Calculated properties

According to r2SCAN, K3Bi3SnO8 (R-3m, no. 166) has a formation energy of -1.48 eV per atom.
At the r2SCAN+rVV10 shifted to the HSE06 gap level, C6H5ClN6 (Pc, no. 7) shows an absorption threshold for vertical transitions at α = 1 μm⁻¹ of 4.38 eV, a theoretical absorption onset relative to the band gap of 0.28 eV, an absorption threshold for vertical transitions at α = 10 μm⁻¹ of 4.41 eV, a direct absorption coefficient at 589 nm of 0.00 per μm and an ideal solar cell efficiency for a 0.5 μm thick absorber with direct absorption only of 0.0 %.
At the HSE06 level, Rb2AuBr2Cl2 (P-1) shows a max abs(m) in Au atomic spheres of 0.41 Bohr magnetons and a max abs(m) in Br atomic spheres of 0.11 Bohr magnetons.
According to r2SCAN, Ho2S3 (Pnma, no. 62) has a volume per atom of 21.2 Å^3/atom.
At the r2SCAN+rVV10 level, Ag2PuBr6 (P21/c) shows a Pu-site μ_spin magnitude (incl. SOC) of 3.87 Bohr magnetons and a net spin magnetisation including spin-orbit coupling of 3.86 μB per formula unit.
According to r2SCAN, MgTi2In4 (I4/mmm) has an average QTAIM charge of Mg of 1.50 e, an average QTAIM charge of Ti of 1.03 e and an average QTAIM charge of In of -0.89 e.
According to r2SCAN, Pd8Zn2Si (Immm, no. 71) has a partial DOS of Pd 4d states at EF per eV and Pd atom of 0.24, a partial DOS of Zn 3d states at EF per eV and Zn atom of 0.008 and a partial DOS of Si 3p states at EF per eV and Si atom of 0.37.
According to r2SCAN+rVV10, C22H22N4 (P-1) has a volume per atom of 8.7 Å^3/atom. Experiment gives it a volume of 9.10 Å³/atom (100 K, diffraction).
According to r2SCAN, Ta2NbZn (P4/mmm, no. 123) has an absorptive part of the interband relative permittivity at 3 eV of 18 and an absorptive part of the interband relative permittivity at 5 eV of 12.
At the HSE06 level, YPTeSe3 (P-1, no. 2) shows a theoretical energy band gap of 1.24 eV.
According to r2SCAN, Li2GaBO4 (I-4, no. 82) has a mn* parallel to the (001) plane of 0.59 m_e and an electron effective mass along c of 0.50 m_e.
According to r2SCAN+rVV10, Tl3AgU2S6 (C2/m, no. 12) has an electronic DOS at the Fermi energy of 0.15 per eV per atom.
According to r2SCAN, CuZn2Ga (P4/mmm) has a reflectance dip wavelength of 540 nm and a reflectance at the dip of 71 %.
According to r2SCAN+rVV10, C16H13FO2S (P-1, no. 2) has a volume per atom of 9.6 Å^3/atom.
At the r2SCAN level, ScIr6Si4 (P-6m2, no. 187) shows an absorptive part of the interband relative permittivity at 3 eV of 15 and an absorptive part of the interband relative permittivity at 5 eV of 11.
At the r2SCAN level, Ru2In2Ga (P4/mbm, no. 127) shows a ρλ figure of merit along the worst transport axis of 62.8 ×10⁻¹⁶ Ω m².